Calculated properties

| Crystal | Symmetry | Case | experiment | Method | Remark | Result |
|---|---|---|---|---|---|---|
| In₃GaP₂Bi₂ | Amm2 | keeping the In₃GaP₂Sb₂ lattice | - | r²SCAN | - | average nearest-neighbor distance 2.564 Å; average Bi-site bond length (4 nearest neighbors) 2.775 Å |
| YGaSnSi | P4/mmm | (110) in-plane biaxial strain of +2% | - | MACE-MPA-0 (machine-learned potential) | - | volume 21.9 Å^3/atom |
| B₂SbAs | Cm | uniaxial [100] strain of +3%, laterally clamped | - | evGW0@r2SCAN | - | calculated energy gap 1.17 eV |
| Ru | Fm-3m | - | - | GW (G0W0 from PBE) | - | D(E) averaged from about 0.2 eV below to about 0.2 eV above EF 1.039 states/eV per atom; ⟨vF⟩ 6.725 10⁵ m/s |
| CeLi₂Zn₃ | P6/mmm | - | - | MACE-MPA-0 (machine-learned potential) | without LO-TO splitting | highest optical phonon frequency at Γ 408 cm-1 |
| AuZn₂ | Immm | - | - | GGA-PBEsol | - | S-wave velocity of the polycrystalline material 1.320 km s⁻¹; Debye temperature ΘD from the average sound velocity 180.9 K |
| Cd2Pb2SSe2Te | Amm2 | - | - | r²SCAN | - | formation enthalpy -0.52 eV atom⁻¹ |
| Li₈Cu | I4/mmm | (100) in-plane biaxial strain of +2%, no out-of-plane cell relaxation | - | r²SCAN | doubtful | largest Cu–ligand distance in the first coordination shell 2.861 Å |
| LiScPb₂O₆ | P3̄1m | - | - | r²SCAN | - | volumetric mass density 7.347 g cm⁻³; average nearest-neighbor distance 2.087 Å; lattice constant a 5.422 Å; lattice constant c 4.992 Å; average Sc-site bond length (6 nearest neighbors) 2.157 Å |
| NaCl | R3m | -1.5% biaxial strain in the (11-20) plane | unstrained NaCl (Fm-3m): optical gap 7.9 eV (lowest absorption peak) | HSE06 | - | calculated energy gap 6.20 eV |
| PbMgSe₂ | Amm2 | - | - | rev-vdW-DF2 | - | CBM effective mass 0.38 m_0 |
| RhCo₂Ni₈ | C2/m | (010) in-plane biaxial strain of -2.4% | - | MS-B86bl | - | D(E) averaged from about 0.4 eV below to about 0.4 eV above EF 1.020 states/eV per atom; spin polarization near the Fermi level -60.70 %; maximum spin magnetic moment on a single atom 1.839 Bohr magnetons |
| CAuClSe | Cmcm | - | - | rVV10 | - | volume 25.9 Å^3/atom |
| Ag₂Cu₃PdSn₂ | Pm | - | - | PET-OMat-S (machine-learned potential) | - | lowest q = 0 optical phonon frequency ν_opt (minus sign if imaginary) 59.23 cm-1 |
| Sc3S4 | C2/m | -1.5% biaxial strain in the (010) plane | - | AM05 | - | D(E) averaged from about 0.2 eV below to about 0.2 eV above EF 0.293 states/eV per atom |
| MoPdPt | Cmmm | - | - | PBEsol+DMFT | - | calculated energy gap 0.00 eV |